DFT results

At the GGA-PBEsol level, hexagonal ScNbAs2 in P-6m2 shows a lowest optical phonon at the zone centre (negative if imaginary) of 103.6 cm⁻¹. At the rev-vdW-DF2 level, beta-SnSe (under biaxial strain of +0.8% in the (010) plane) (remark: without LO-TO splitting) shows a highest zone-center phonon of 162 cm⁻¹. According to r2SCAN+D3(BJ), tetragonal AlBN2 in P-4m2 (under biaxial strain of -1% in the (110) plane) has a hole mass (harmonic mean over directions) of 0.711 m_e, an energy relative to the unstrained cell of 2.904 meV/atom and a mean in-plane stress, positive in tension of -5.207 GPa. According to HSE06@PBE, monoclinic Sr2ZrSnO6 in C2/m has a computed smallest direct gap of 5.574 eV. At the GGA-PBEsol level, rhombohedral NaLiNb2O6 in R3 (pressurized to 8 GPa) (remark: without LO-TO splitting) shows a highest zone-center phonon of 923 cm⁻¹. According to MACE-MPA-0 (machine-learned potential), an atomically thin sheet of ordered MoS0.5Se1.5 (+3% uniaxial strain along the shortest lattice vector) has an energy relative to the unstrained cell of 8.731 meV/atom and a uniaxial stress, positive in tension of 2.834 N/m. At the PBE+D3(BJ) level, trigonal TiSSe in P3m1 shows an elastic constant C13 of 14.94 GPa, an elastic constant C33 of 52.98 GPa and an elastic constant C44 of 20.24 GPa. According to r2SCAN+D3(BJ), In3Ga3S2Se4 in Cm (-2% uniaxial strain along [100]) has a volume of 26 Å³ per atom. At the GGA-PBEsol level, rhombohedral ordered Ge0.5Si2.5N4 in R-3m (pressurized to 12 GPa) shows a volume of 8 Å³ per atom. According to GGA-PBEsol, an atomically thin sheet of MoO3 (biaxial strain ε∥ = +2.25%) has a hole mass (harmonic mean over directions) of 1.241 m_e, an energy relative to the unstrained cell of 7.403 meV/atom and a mean in-plane stress, positive in tension of 3.239 N/m. According to DFT-LDA, orthorhombic NbW3Se8 in Pmm2 (remark: doubtful: it includes the strain energy of another functional's geometry) has a formation energy of -0.7 eV per atom. According to DFT-LDA, orthorhombic RuAs in Pnma (under uniaxial strain of -3% in the [001] direction, other dimensions fixed) has a density of states within about 0.2 eV of the Fermi level of 0.741 states/eV per atom. According to PBE+U, orthorhombic NiZn3Fe8O16 in Pmm2 has a largest spin moment on one atom of 4.290 μB. According to GGA-PBEsol, rock salt VC in Fm-3m has a lattice constant a of 4.125 Å, a density of 5.957 g/cm³ and a mean distance to the nearest neighbour of 2.062 Å. In the lab, it shows a = 4.16 Å and a density of 5.8 g/cm³ (given as specific gravity). At the DFT-LDA level, orthorhombic Cu6STe5 in Pmm2 (under biaxial strain of +0.5% in the (001) plane) (remark: doubtful: it includes the strain energy of another functional's geometry) shows an energy relative to the unstrained cell of 1.278 meV/atom. At the r²SCAN level, Ta2WCN2 in Pm (+3.6% uniaxial strain along [001], other dimensions held) shows a mean distance to the nearest neighbour of 2.102 Å, a shortest distance from W to its first shell of neighbours of 2.159 Å and a longest distance from W to its first shell of neighbours of 2.179 Å. At the rigid-ion Morse (force field) level, θ-Al2O3 shows a volume of 9 Å³ per atom. In experiments on Al2O3 (C2/m), the volume is 9.37 Å³/atom (diffraction). According to GGA-PBEsol, Mg8S7Se in P3m1 (+1% uniaxial strain along [0001], other dimensions held) has an electron effective mass of 0.24 electron masses. According to GGA-PBEsol, an atomically thin sheet of ordered InSe0.5S0.5 (biaxial strain ε∥ = -1.2%) has an energy relative to the unstrained cell of 3.002 meV/atom and a mean in-plane stress, positive in tension of -0.973 N/m. At the HSE level, Pb2SSe in P3m1 shows a computed band gap of 1.6 eV. Experiment gives PbS0.5Se0.5 (alloy, Fm-3m) a band gap of 0.33 eV (300 K). According to GGA-PBE, tetragonal Y2BiO2 in I4/mmm (under biaxial strain of +1.5% in the (001) plane) has an energy relative to the unstrained cell of 4.779 meV/atom and a mean in-plane stress, positive in tension of 2.542 GPa. According to r²SCAN, monoclinic ordered Ge0.5Si0.5O2 in Cc (under biaxial strain of +1% in the (100) plane) has a lattice constant a of 9.052 Å, a lattice constant b of 4.883 Å, a lattice constant c of 8.862 Å, a density of 3.060 g/cm³, a mean distance to the nearest neighbour of 1.632 Å and a shortest distance from O to its first shell of neighbours of 1.601 Å. At the GGA-PBE level, GeHf3O8 in P312 shows an electron effective mass of 0.68 electron masses. According to PBE+D3(BJ), hexagonal NbTi2MoS8 in P-6m2 has a density of 4.147 g/cm³, a mean distance to the nearest neighbour of 2.426 Å, a lattice constant a of 3.262 Å, a lattice constant c of 23.52 Å and a mean distance from the Ti site to its 6 nearest neighbours of 2.414 Å.